First-principles data

Task: estimate the PET-OMat-S (machine-learned potential) result for Ga$_{4}$PAs$_{3}$ (Amm2, orthorhombic) (ε$_{biax}$ = -1.5% in the (001) plane).
Answer: average volume per atom 22.7 A^3/atom

Q: What does PBE+D3 give for LiAsSe2 (C2/m) (started as P-1)?
A: The average volume per atom is 21.2 A^3/atom.
In the lab, LiAsSe2 (Cc) shows a volume of 21.74 Å³/atom (100 K, diffraction).

Q: What does r2SCAN meta-GGA give for antifluorite magnesium plumbide?
A: The average volume per atom is 26.5 A^3/atom.
When Mg2Pb (Fm-3m) is measured, the volume is 26.38 Å³/atom (293 K, diffraction).

Task: estimate the GFN1-xTB (tight binding) result for zirconium disulfide (Pca2$_{1}$, orthorhombic).
Answer: average volume per atom 20.4 A^3/atom

Task: estimate the DFT (PBE) result for ScGa2AlO6 (R3).
Answer: average volume per atom 10.2 A^3/atom

Task: estimate the MACE-MPA-0 (machine-learned potential) result for rock-salt InN (Fm-3m).
Answer: average volume per atom 12.9 A^3/atom
Experimentally, InN (P63mc) has a volume of 15.39 Å³/atom (diffraction).

Task: estimate the PET-OMAD-S (machine-learned potential) result for copper(II) selenide (P6$_{3}$mc, hexagonal).
Answer: average volume per atom 19.7 A^3/atom
In the lab, CuSe (P63/mmc) shows a volume of 19.31 Å³/atom (diffraction).

Task: estimate the DFT (PBE) result for aluminum arsenate (I-4, tetragonal) (ε$_{biax}$ = -1.6% in the (001) plane).
Answer: average volume per atom 16.3 A^3/atom
Measurements on unstrained AlAsO4 (P3121) find a volume of 13.63 Å³/atom (293 K, diffraction).

Q: What does DFT-LDA give for Ti$_{3}$C$_{2}$Ge (P6$_{3}$/mmc, hexagonal)?
A: The average volume per atom is 11.7 A^3/atom.

Q: What does MACE-MPA-0 (machine-learned potential) give for Pb$_{4}$Sn$_{3}$Te$_{7}$ (C2/m, monoclinic)?
A: The average volume per atom is 34.3 A^3/atom.

Task: estimate the PBE+D3 result for monoclinic indium monoselenide (ε$_{biax}$ = +1.5% in the (010) plane) (remark: doubtful: it relaxed to a cell whose proportions differ from the given one's by over 8%).
Answer: average volume per atom 28.6 A^3/atom

Task: estimate the PET-OMat-S (machine-learned potential) result for Ni$_{5}$Zn$_{4}$Sn (P4/mmm, tetragonal).
Answer: average volume per atom 12.8 A^3/atom

Q: What does DFT (PBEsol) give for bcc iron (Im-3m, cubic)?
A: The average volume per atom is 10.8 A^3/atom.
In experiments on it, the volume is 11.77 Å³/atom (300 K, diffraction).

Q: What does DFT (PBEsol) give for HfNb5C5 (Cm)?
A: The average volume per atom is 12.2 A^3/atom.

Q: What does DFT (PBEsol) give for TiVSi$_{4}$ (F222, orthorhombic) (ε$_{biax}$ = +2% in the (100) plane)?
A: The average volume per atom is 13.6 A^3/atom.

Q: What does MACE-MPA-0 (machine-learned potential) give for Ga3AlO6 (Cm)?
A: The average volume per atom is 10.7 A^3/atom.